Simulation summary

When Cs2RbSbO3 (P213) (temperature: 300) is calculated with Boltzmann equation in r²SCAN, the mean lattice thermal conductivity in r2SCAN at 300 K is 0.53 W/(m K), the lattice thermal conductivity in its worst direction at 300 K by the Boltzmann equation in r2SCAN is 0.53 W/(m K), the ratio of the best direction's lattice thermal conductivity to the worst's at 300 K by the Boltzmann equation in r2SCAN is 1.00, the mean width of the phonons, as a share of their frequency, at 300 K by the Boltzmann equation in r2SCAN is 6.8 % and the share of the lattice thermal conductivity that is tunnelling between modes at 300 K by the Boltzmann equation in r2SCAN is 35 %.

When ThNiSn (No. 216) is calculated with Boltzmann equation in r²SCAN, the mean lattice thermal conductivity in r2SCAN at 300 K is 6.5 W/(m K).

When CaZnOS (No. 186) is calculated with Boltzmann equation in r²SCAN, the mean lattice thermal conductivity in r2SCAN at 300 K is 7.09 W/(m K).

We ran Boltzmann equation in r²SCAN on KCaBi (Pnma) (temperature: 300) and found that its mean lattice thermal conductivity in r2SCAN at 300 K is 1.38 W/(m K).

When double perovskite Ba2ScTaO6 (Fm-3m) (temperature: 300) is calculated with Boltzmann equation in r²SCAN, the mean lattice thermal conductivity in r2SCAN at 300 K is 7.53 W/(m K), the lattice thermal conductivity in its worst direction at 300 K by the Boltzmann equation in r2SCAN is 7.53 W/(m K), the ratio of the best direction's lattice thermal conductivity to the worst's at 300 K by the Boltzmann equation in r2SCAN is 1.00, the mean width of the phonons, as a share of their frequency, at 300 K by the Boltzmann equation in r2SCAN is 1.8 % and the share of the lattice thermal conductivity that is tunnelling between modes at 300 K by the Boltzmann equation in r2SCAN is 5 %.

When monoclinic LaTaO₄ (temperature: 300) is calculated with Boltzmann equation in r²SCAN, the mean lattice thermal conductivity in r2SCAN at 300 K is 2.79 W/(m K), the lattice thermal conductivity in its worst direction at 300 K by the Boltzmann equation in r2SCAN is 1.83 W/(m K), the ratio of the best direction's lattice thermal conductivity to the worst's at 300 K by the Boltzmann equation in r2SCAN is 2.20, the mean width of the phonons, as a share of their frequency, in r2SCAN at 300 K is 2.8 % and the share of the lattice thermal conductivity that is tunnelling between modes at 300 K by the Boltzmann equation in r2SCAN is 20 %.

We ran Boltzmann equation in r²SCAN on ZnBr2 (P3121) (temperature: 300) and found that its mean lattice thermal conductivity in r2SCAN at 300 K is 0.37 W/(m K).

When Ba₂TiSnO₆ (No. 225) (temperature: 300) is calculated with Boltzmann equation in r²SCAN, the mean lattice thermal conductivity in r2SCAN at 300 K is 8.2 W/(m K).

When RhPS (No. 29) (temperature: 300) is calculated with Boltzmann equation in r²SCAN, the mean lattice thermal conductivity in r2SCAN at 300 K is 38.0 W/(m K).

In the lab, BaCO3 (Pnma) shows a thermal conductivity of 2.3 W/(m K) (polycrystal, 99% dense, 308 K, steady state). We ran Boltzmann equation in r²SCAN on monoclinic BaCO3 (P21/m) (temperature: 300) and found that its mean lattice thermal conductivity in r2SCAN at 300 K is 1.87 W/(m K), its lattice thermal conductivity in its worst direction at 300 K by the Boltzmann equation in r2SCAN is 1.33 W/(m K), its ratio of the best direction's lattice thermal conductivity to the worst's at 300 K by the Boltzmann equation in r2SCAN is 1.66, its mean width of the phonons, as a share of their frequency, at 300 K by the Boltzmann equation in r2SCAN is 7.4 % and its share of the lattice thermal conductivity that is tunnelling between modes at 300 K by the Boltzmann equation in r2SCAN is 11 %.

We ran Boltzmann equation in r²SCAN on hexagonal LiZnSb and found that its mean lattice thermal conductivity in r2SCAN at 300 K is 2.1 W/(m K).

When BeScON (No. 156) (temperature: 300) is calculated with Boltzmann equation in r²SCAN, the mean lattice thermal conductivity in r2SCAN at 300 K is 6.3 W/(m K), the lattice thermal conductivity in its worst direction at 300 K by the Boltzmann equation in r2SCAN is 5.22 W/(m K), the ratio of the best direction's lattice thermal conductivity to the worst's at 300 K by the Boltzmann equation in r2SCAN is 1.64, the mean width of the phonons, as a share of their frequency, at 300 K by the Boltzmann equation in r2SCAN is 6.0 % and the share of the lattice thermal conductivity that is tunnelling between modes at 300 K by the Boltzmann equation in r2SCAN is 7 %.